Simulation summary

[PET-OMAD-S (machine-learned potential)] In2GaP2As (Imm2): mean atomic volume = 24.4 Å^3/atom
[GGA-PBEsol] tin (Sn) (I4/mmm, #139): mean atomic volume = 39.1 Å^3/atom; vs observed: Sn (I41/amd): volume 27.06 Å³/atom (298 K, diffraction)
[GGA-PBEsol] Ruddlesden–Popper Zr2Ba3O7, As(O) defect (site 2 of 3), doped with 14.3% arsenic (remark: doubtful): total spin moment per cell = 0.108 μ_B, largest local spin magnetic moment μ_spin = 0.037 μ_B
[GGA-PBEsol] (0001) Zr3N2 surface (R-3c, #167), slab thickness = 7.8 Å (remark: doubtful): near-Fermi-level density of states (DOS, window half-width ≈ 0.2 eV) = 0.564 states/eV per atom